CaNiGe (P4/nmm): theory against experiment

Lattice constant c
- calculated, r²SCAN: 6.595 Å
- experiment: 6.626 Å (X-ray diffraction)

Lattice constant a
- calculated, r²SCAN: 4.167 Å
- experiment: 4.193 Å (X-ray diffraction)